DFT results

## TiFe3CoAu (R3m)
MACE-MPA-0 (machine-learned potential) results
G_H: 73.86 GPa
isotropic Young's modulus in the Voigt–Reuss–Hill (VRH) scheme: 193.2 GPa
maximum zone-centre vibrational frequency of the computational cell: 242.6 cm-1
alloy formation enthalpy from the F-43m parent compounds TiCo4Au and TiFe4Au: -16.78 meV/atom
polycrystalline Poisson's ratio ν (Hill average): 0.307
longitudinal wave velocity of the polycrystalline aggregate: 5.185 km s⁻¹

## CdZnSi2P4 (No. 82)
r2SCAN+D3(BJ) results
electron band mass: 0.42 m₀

## BaPdCuGa (No. 160)
DFT (PBEsol) results
calculated electronic band gap: 0.00 eV

## KAuF4 (I4/mcm)
DFT-LDA results
remark: without LO-TO splitting
top zone-centre optical mode: 598 cm-1

## chromium diboride (No. 166), on the lattice of MoB2
hybrid DFT (HSE06) results
calculated electronic band gap: 0.00 eV
measured: unstrained CrB2 (P6/mmm): band gap = 0 eV (a metal, no gap)

## Cu3BiS4 (I-42m)
r2SCAN+SOC results
electronic DOS in a window of about ±0.4 eV centered on the Fermi energy: 0.589 states/eV per atom

## W2Au3Zn (No. 123)
DFT-LDA results
calculated electronic band gap: 0.00 eV

## InGa3As2SbP (Pm)
DFT (r2SCAN) results
wavenumber of the lowest-lying optical phonon at the Brillouin zone centre (negative if imaginary): 44.48 cm-1

## YPt5As (No. 123)
hybrid DFT (HSE06) results
electronic DOS in a window of about ±0.2 eV centered on the Fermi energy: 0.218 states/eV per atom

## Mg2AuN (No. 160)
DFT (r2SCAN) results
electronic DOS in a window of about ±0.2 eV centered on the Fermi energy: 0.125 states/eV per atom

## AgScSO5 (No. 15)
hybrid DFT (HSE06) results
calculated min. direct gap: 4.340 eV

## CuZrSe2 (No. 164), on the lattice of LiZrSe2
r2SCAN-L results
calculated electronic band gap: 0.00 eV

## Lu2PbI2 (No. 166)
rVV10 results
K_0: 26 GPa

## Mg5Se3Te2 (No. 44)
PET-OMAD-S (machine-learned potential) results
heat of formation: -1.05 eV per atom

## BaSr2MgTe4 (No. 10)
DFT (r2SCAN) results
hole effective mass m_h* harmonically averaged over directions: 0.382 m₀

## Zn3CdS2Se2 (No. 8)
hybrid DFT (HSE06) results
average distance from Cd to its 4 nearest neighbors: 2.549 Å
average distance from Zn to its 4 nearest neighbors: 2.431 Å